Task: estimate the HSE06 result for NbZnLaPbO6 (R3).
Answer: theoretical Eg 4.43 eV

Task: estimate the r²SCAN result for In2MgSe4 (P-42m).
Answer: lowest zone-center optical phonon frequency (negative if imaginary) 55.96 cm^-1, mean κ_lat (T = 300 K) 6.132 W/m·K, κL perpendicular to c at 300 K 6.847 W/m·K, κph ∥ c at 300 K 4.702 W/m·K and average lattice thermal conductivity of the isotopically pure crystal at 300 K 6.260 W/m·K

Task: estimate the r²SCAN result for AlIr2TaCa (I-4m2).
Answer: ρ0λ along c 12.79 10⁻¹⁶ Ω m²

Q: What does HISS give for MnScAsO (P4/nmm)?
A: The density of states within about 0.2 eV of the Fermi energy is 0.131 states/eV per atom, the spin polarisation of the electronic states near the Fermi level is 23.99 % and the largest local spin magnetic moment μ_spin is 4.458 μ_B.

Task: estimate the r²SCAN result for CuAcOTe (P4/nmm) ((001) biaxial strain, ε∥ = +2%, ε⊥ = 0).
Answer: avg. NN distance rNN 2.597 Å, d_min(Te–first shell) 2.685 Å and maximum distance from Te to its first-shell neighbors 2.685 Å

Task: estimate the LDA result for BiY2SbTe6 (Pm) (remark: doubtful).
Answer: electron effective mass 0.52 m₀

Q: What does r²SCAN give for Ca2N2S (C2/c)?
A: The lattice constant a is 13.71 Å, the unit-cell edge length b is 3.924 Å, the lattice parameter c is 6.733 Å, the volumetric mass density is 2.676 g/cm³, the avg. NN distance rNN is 1.992 Å and the lattice parameter β (conventional cell) is 106.0 deg.

Q: What does LDA give for SnNiSb (R-3m) (remark: doubtful: it includes the strain energy of another functional's geometry)?
A: The ΔEf is -0.14 eV per atom.

Task: estimate the HSE06 result for Ni2PdCo (P4/mmm) (remark: doubtful: it relaxed to a cell whose proportions differ from the given one's by over 8%).
Answer: ΔEf -0.26 eV per atom

Task: estimate the r²SCAN result for Ni3MnS4 (P-43m) (biaxial ε∥ = -1.5%, (110) plane) (remark: without LO-TO splitting).
Answer: highest Γ-point phonon frequency 441 cm^-1

Q: What does r²SCAN give for La2CuO4 (Cmce)?
A: The density of states within about 0.4 eV of the Fermi energy is 0.141 states/eV per atom.

Q: What does r²SCAN give for Ti3Zn2Si (P4/mmm)?
A: The ρ0λ along c is 37.37 10⁻¹⁶ Ω m².

Task: estimate the PET-OMat-S (machine-learned potential) result for Ta2VN3 (P-62c) (remark: without LO-TO splitting).
Answer: highest Γ-point phonon frequency 725 cm^-1

Task: estimate the r²SCAN result for Pd2Te2SeS (Pm).
Answer: electron-phonon coupling constant λ 0.504 and electron mean free path at 300 K 5.483 nm

Task: estimate the DSH result for InCd2SbO6 (R3).
Answer: theoretical minimum direct energy gap 3.419 eV

Q: What does PBEsol give for ScYLa2O6 (P-6m2)?
A: The static k value is 21.0.

Q: What does SCAN+rVV10 give for In2Sb2TeS3Se2 (Pm) (remark: doubtful: the cell and its end members may not have kept one structure)?
A: The enthalpy of mixing ΔH_mix from the P21/m end members InSbS2Se and InSbTe2Se is 38.32 meV/atom.

Q: What does r²SCAN+D3(BJ) give for SiP (R-3m)?
A: The lowest zone-center optical phonon frequency (negative if imaginary) is 116.2 cm^-1, the mean κ_lat (T = 300 K) is 82.49 W/m·K, the κL perpendicular to c at 300 K is 120.9 W/m·K, the κph ∥ c at 300 K is 5.621 W/m·K and the average lattice thermal conductivity of the isotopically pure crystal at 300 K is 85.00 W/m·K.

Task: estimate the HSE06 result for Mg3PBr3 (Pm-3m).
Answer: C44 33.12 GPa, Hill-averaged Poisson ratio 0.228, longitudinal wave speed cL in a polycrystal 5.169 km s⁻¹, speed of sound (shear waves, polycrystal) 3.070 km s⁻¹ and Debye temperature derived from elastic moduli 357.4 K

Q: What does HSE06 give for CuLaSc2 (P4mm)?
A: The density of states within about 0.2 eV of the Fermi energy is 0.626 states/eV per atom, the spin polarisation of the electronic states near the Fermi level is -10.74 % and the largest local spin magnetic moment μ_spin is 0.608 μ_B.

Q: What does HSE06 give for Cu2PbO2 (C2/c)?
A: The theoretical minimum direct energy gap is 1.750 eV.
In the lab, Cu2PbO2 (C2/c) shows a band gap of 1.7 eV (powder, optical measurement).

Task: estimate the HSE06 result for SnMgO3 (C2/m).
Answer: theoretical minimum direct energy gap 4.008 eV

Q: What does HSE06 give for Al2NP (P3m1) (external pressure of 7.5 GPa)?
A: The V/N is 14.1 Å^3/atom.

Q: What does PBEsol give for SnAuSr (P63/mmc) (remark: doubtful: it relaxed to a cell whose proportions differ from the given one's by over 8%; without LO-TO splitting)?
A: The highest Γ-point phonon frequency is 155 cm^-1.

Task: estimate the PBEsol result for Ir3RuSr8 (Pm-3m).
Answer: ΔEf 0.13 eV per atom

Q: What does PBEsol give for Pb5Mg2S5Se2 (R3m) (remark: without LO-TO splitting)?
A: The highest Γ-point phonon frequency is 290 cm^-1.

Q: What does PBEsol give for SnCuLiMgS4 (I-4)?
A: The B0 is 54 GPa.

Q: What does r²SCAN give for Al4CuIr2Ag (P4mm)?
A: The ρab (phonon-limited, 300 K) is 16.34 micro-ohm cm, the phonon resistivity ρph parallel to c at T = 300 K is 11.22 micro-ohm cm, the electron-phonon coupling constant λ is 0.291 and the electron mean free path at 300 K is 16.03 nm.

Q: What does PBEsol give for Cd2Pb2S3Te (Pm)?
A: The electron effective mass is 0.26 m₀.

Task: estimate the LDA result for LiHS (Ama2) (on the lattice of LiHSe).
Answer: lowest zone-center optical phonon frequency (negative if imaginary) 122.5 cm^-1, relative permittivity εr (electronic contribution, averaged over directions) 3.174 and polarization-averaged long-wavelength refractive index 1.782

Q: What does HSE06 give for Co2Y2SiGe (Imma)?
A: The speed of sound (shear waves, polycrystal) is 3.311 km s⁻¹ and the Debye temperature derived from elastic moduli is 418.0 K.

Task: estimate the HSEsol result for SnBiTlHgBr4 (Cm) (remark: doubtful).
Answer: hole effective mass (harmonic mean over directions) 0.373 m₀